Calculated properties

cubic MnRhCoAl (space group F-43m, No. 216); MACE-MPA-0 (machine-learned potential); volume per atom 12.9 Å³/atom
C15 LaIr2; HSE06; volume per atom 18.8 Å³/atom; vs measured: volume 18.92 Å³/atom (diffraction)
orthorhombic CsPo (space group Pbam, No. 55), ε_biax = +1% in the (001) plane; HSE06; volume per atom 49.8 Å³/atom
antiperovskite Ba3SnO (space group Pm-3m); PBEsol; volume per atom 31.3 Å³/atom; vs measured: volume 32.34 Å³/atom (diffraction)
orthorhombic NbAu2 (space group Immm, No. 71); PET-OMat-S (machine-learned potential); volume per atom 17.6 Å³/atom; vs measured: NbAu2 (P6/mmm): volume 16.69 Å³/atom (diffraction)
triclinic UNi2P2O10 (space group P-1, No. 2); r2SCAN; volume per atom 12.4 Å³/atom
G-phase MnAl12, at 5 GPa; PET-OMAD-S (machine-learned potential); volume per atom 14.9 Å³/atom
monoclinic CH7N7O4 (space group Pc, No. 7); r²SCAN+D3(BJ); volume per atom 8.9 Å³/atom; vs measured: volume 9.59 Å³/atom (293 K, diffraction)